Calculated properties

| Crystal | Symmetry | System | measured | Theory | Computed Eg [eV] |
|---|---|---|---|---|---|
| orthorhombic Zn₂TaN₃ | #36 | (100) surface plane, 9.7-Å-thick slab | Zn2TaN3 (alloy, P63mc): band gap 2.4 eV (film, UV-Vis absorption) | HISS | 4.00 |
| CsVSe2 | C2/c | - | - | hybrid DFT (HSE06) | 0.91 |